First-principles data

CsCl-type CsI (Pm-3m) was studied in DFT-PBEsol, where its harmonic mean of the directional hole effective masses equals 0.971 m₀.
Within SevenNet-l3i5 (machine-learned potential), Bi$_2$Te (P-3m1) (under biaxial strain of -0.75% in the (0001) plane) is found to have a ΔE vs. the undeformed cell of 0.602 meV/atom and a mean biaxial stress (tension positive) of -0.361 GPa.
Within DFT-PBE, ScB$_3$O$_6$ (C2) (remark: doubtful) is found to have a CBM effective mass of 2.75 m₀.
L11 NiCu was studied in DFT-PBEsol (remark: doubtful), where its DOS within ~0.2 eV of E$_F$ equals 0.910 states/eV per atom.
MoIrO$_6$ (P4/mmm) was studied in DFT-PBE, where its lattice parameter a equals 3.795 Å, its c-axis lattice parameter equals 7.594 Å, its mass density equals 5.833 g/cm³, its mean NN distance equals 1.893 Å, its minimum first-shell coordination distance d$_{min}$ of Mo equals 1.886 Å and its longest Mo–X distance (X = first-shell neighbor) equals 1.897 Å.
Within DFT-PBEsol, an isolated sheet of KSbSeTe is found to have a ΔH$_f$ of -0.53 eV atom⁻¹.
Within PET-OMat-S+D3(BJ) (machine-learned potential), Mg$_2$SiO$_4$ (dimagnesium silicate) (P-3m1) (under biaxial strain of -1.5% in the (10-10) plane) is found to have an atomic volume of 10.3 Å³/atom. Experimentally, unstrained Mg2SiO4 (Pnma) has a volume of 10.31 Å³/atom (77 K, diffraction).
Within DFT-PBEsol, hexagonal dicobalt germanide (P6$_3$/mmc) is found to have a ΔH$_f$ of -0.15 eV atom⁻¹.